Task: estimate the DFT-r2SCAN result for trigonal ScPt2In2 [P-3m1].
Answer: ρ(300 K) for 8 nm × 8 nm wire from r2SCAN 16.2 uOhm cm

Q: What does DFT-r2SCAN give for tetragonal AgMg2InTe4 [I-42m]?
A: The formation energy from the elements is -0.71 eV/atom.

Q: What does DFT-r2SCAN give for Er2Sn2O7 pyrochlore?
A: The volume per atom is 12.5 A^3/atom.

Q: What does DFT-r2SCAN give for hexagonal AlTi4N3 [P63/mmc]?
A: The ħω_p (r²SCAN) is 1.66 eV, the ρ(300 K) for 8 nm × 8 nm wire from r2SCAN is 99.6 uOhm cm, the electrical resistivity due to phonon scattering at 77 K, calculated with Ziman's formula and the r2SCAN functional is 2.60 uOhm cm, the Drude momentum relaxation time at T = 300 K calculated with r²SCAN is 39.3 fs, the temperature coefficient of the phonon-limited resistivity at 300 K in r2SCAN is 0.464 % per K and the ratio of the largest to the smallest principal resistivity is 1.05.

Task: estimate the r2SCAN+rVV10 result for monoclinic SiSeS [P21/c].
Answer: formation energy from the elements -0.62 eV/atom

Q: What does PBE0 give for BiGaTeO6 [P312]?
A: The computed band gap is 4.37 eV.
In experiments on BiGaTeO6 (P312), the band gap is 3.49 eV (298 K, UV-vis diffuse reflectance).

Task: estimate the Boltzmann equation in r2SCAN result for tetragonal Cu3AlSe4 [I-42m] (remark: without scattering by electrons; metallic, and in good metals electrons carry most of the heat; the lattice part leaves out scattering by electrons, so may be too high).
Answer: ratio of maximum to minimum directional lattice thermal conductivity at 300 K from the Boltzmann transport equation with the r2SCAN functional 1.01, lattice contribution to the thermal conductivity along the least conducting axis at 300 K, calculated by solving the BTE with the r²SCAN functional 10.64 W m⁻¹ K⁻¹, isotropic average of the lattice thermal conductivity tensor at 300 K (Boltzmann transport, r2SCAN meta-GGA) 10.68 W m⁻¹ K⁻¹ and isotropically averaged lattice contribution to the thermal conductivity for a crystallite size of 20 nm at 300 K (DFT, r2SCAN) 2.49 W m⁻¹ K⁻¹

Task: estimate the AMSET without the carriers' screening of phonons (r2SCAN's bands fitted to HSE06's, with spin-orbit coupling) result for chalcopyrite MgGeP2.
Answer: POP share of the total hole scattering rate at 300 K (pure crystal) 92 %, ratio of the maximum p-type power factor along the best axis to the worst-axis power factor at the same carrier concentration (AMSET, 300 K) 1.2, doping-optimised p-type AMSET power factor along the most favourable axis at 300 K 11.0 μW/(cm K²), AMSET-predicted p-type electrical conductivity at a carrier density of 10¹⁹ cm⁻³ and T = 300 K 138 S/cm and hole mobility at p = 10¹⁹ cm⁻³ and 300 K (AMSET) 86 cm²/(V s)